[r2SCAN meta-GGA] trigonal BaTa₂O₆ [P3̄1m], (112̄0) face, 5.3 Å slab: computed E_g (direct) = 4.851 eV; vs expt.: bulk BaTa2O6 (tetragonal, P4/mbm): band gap = 3.8 eV
[DFT (PBEsol)] orthorhombic LaSe₂ [Immm], (100) face, 8.6 Å slab: valence band maximum below the vacuum level = 4.71 eV
[r2SCAN meta-GGA] Mo3Pd2N [P4132]: unit cell dimension a = 6.824 Å; vs expt.: a = 6.818 Å (powder, X-ray diffraction)
[r²SCAN+D3(BJ)] θ-Al₂O₃ [C2/m], H dopant on an O site (site 1 of 3), 2.78% H doping: total magnetic moment per cell = 1 μB, largest atomic spin magnetic moment = 0.112 μB
[r2SCAN meta-GGA] tetragonal Ag₂CuInSe₄ [I4̄2m]: N(E) within ~0.2 eV of E_F = 0.521 states/eV per atom
[optPBE-vdW] trigonal Pb₆STe₅ [P3̄m1], (101̄0) face, 11.7 Å slab: valence band maximum below the vacuum level = 4.79 eV
[MACE-MPA-0 (machine-learned potential)] orthorhombic Ag₂SeO₄ [Fddd], (001) face, 9.4 Å slab: surface energy = 0.33 J m⁻²
[HSE06 hybrid DFT] monoclinic Sr₂Cu₂HfSe₅ [C2/m]: m_e* = 0.39 m_0